RbFeMo2O8 (rubidium iron molybdate) (P-3m1) by GGA-PBE (remark: the highest polar mode's) => TO phonon at Γ 926 cm⁻¹
tetragonal bismuthyl iodide (P4/nmm), on the r2SCAN+rVV10 structure by QSGW => theoretical band gap 2.94 eV; vs expt.: band gap 1.7 eV (matlockite, indirect, approximate value)
half-Heusler BiPdEr by B3LYP => bulk modulus 79 GPa
1T-NiTe2 (P-3m1) by rev-vdW-DF2 => spin moment of Ni 0.00 μB
hcp cobalt metal by vdW-DF-cx => elastic constant C33 459 GPa, elastic constant C44 109 GPa, elastic constant C66 109 GPa; vs expt.: C33 358.1 GPa (hcp), C44 75.5 GPa (hexagonal, single crystal, adiabatic), C66 71 GPa (hexagonal, single crystal)
titanium tin carbide MAX phase (P6_3/mmc) by r²SCAN+rVV10 => lattice constant a 3.155 Å, lattice constant c 13.696 Å; vs expt.: a = 3.163, c = 13.679 Å (211 MAX phase)
LiNb3O8 (P21/c) by PBE0 => theoretical least direct gap 5.55 eV; vs expt.: band gap 3.89 eV (powder, optical absorption edge)
Co2Na7O6 (C2/c) by GGA-PBEsol => lattice constant a 14.707 Å, lattice constant b 5.704 Å, lattice constant c 10.439 Å, cell angle β 105.27 degrees
tremolite Ca2Mg5Si8O24H2 by r²SCAN+D3 (remark: of the electrons alone, at long wavelengths) => refractive index 1.62, birefringence 0.0302; vs expt.: refractive index 1.622 (tremolite, single crystal, at 589 nm, mean of the principal indices), size of the birefringence 0.028 (tremolite, single crystal, at 589 nm, maximum birefringence)
chalcopyrite lithium gallium ditelluride (I-42d) by HSE06, corrected for spin-orbit coupling => theoretical least direct gap 2.30 eV; vs expt.: band gap 2.31 eV (chalcopyrite)
Mn2ZnAs2 (P-3m1) by HSE06+D3 (remark: D3 may have made this false) => spin moment of Mn 4.16 μB
orthorhombic silver(I) chromate, on the r2SCAN structure by HISS => theoretical band gap 2.91 eV; vs expt.: band gap 1.74 eV (orthorhombic, powder, UV-vis diffuse reflectance)
K2Hg3Sn2S8 (Aea2) by GGA-PBE => lattice constant a 20.041 Å, lattice constant b 10.071 Å, lattice constant c 8.912 Å; vs expt.: a = 19.563, b = 9.853, c = 8.467 Å (single crystal, single-crystal X-ray diffraction, on the paper's own axes)
Y-123 (Y-123) by revPBE => longitudinal speed of sound 5.12 km/s, transverse speed of sound 2.84 km/s, Debye temperature 383 K; vs expt.: longitudinal speed of sound 4.2 km/s (ceramic, 300 K), transverse speed of sound 2.6 km/s (ceramic, 300 K), Debye temperature 410 K (calorimetric, C/T vs T^2 fit, T^2 = 25-81 K^2, Schottky part omitted, low-temperature specific heat)
Heusler SnTiCo2 by rVV10 => formation energy -0.34 eV per atom; vs expt.: formation enthalpy -154 kJ/mol, or -0.398 eV/atom (powder, 298 K, high-temperature direct synthesis calorimetry)
C15 GdFe2 (Fd-3m) by optB88-vdW => magnetic moment 1.28 μB per atom; vs expt.: saturation moment per atom 1.309 μB (polycrystal, 5 K, SQUID magnetometry)
defect stannite In2HgTe4 by GGA-PBE => theoretical band gap 0.40 eV; vs expt.: band gap 0.9 eV (defect stannite, single crystal, 300 K, direct, E perpendicular to c, electroreflectance)
CaC2-type lanthanum carbide by r²SCANh => formation energy -0.33 eV per atom; vs expt.: formation enthalpy -17 kcal/mol (298 K)
OsTe2 (osmium ditelluride) (Pa-3) by HSE => theoretical band gap 0.56 eV
TiOCl (titanium(III) oxide chloride) (Pmmn) by GGA-PBEsol => bulk modulus 23 GPa; vs expt.: bulk modulus 31 GPa (orthorhombic layered oxyhalide, ambient-pressure phase, 300 K, synchrotron x-ray powder diffraction)
B1 holmium mononitride by vdW-DF-cx => volume 14.1 Å³ per atom; vs expt.: volume 14.44 Å³/atom (diffraction)
CuNd2BaO5 (P4/mbm) by HSEsol (remark: 4f levels left out) => theoretical band gap 3.52 eV
B2 IrLu by revPBE => spin moment of Ir 0.00 μB
cadmoselite (cadmium(II) selenide) by PET-OMat, Reuss's bound at 300 K, on a structure that the potential relaxed and DFT didn't => bulk modulus 42 GPa; vs expt.: bulk modulus 53 GPa